| compound | space group | system | functional | result | observed |
|---|---|---|---|---|---|
| ZrTaN3 | R3c | start: r²SCAN | G0W0 from r2SCAN | excess of the least direct gap over the band gap by G0W0 from r2SCAN 0.00 eV | - |
| Ba2Cu3O4Cl2 | I4/mmm | - | hybrid DFT (HSE06) | volume 19.5 Å³ per atom | volume = 19.10 Å³/atom (diffraction) |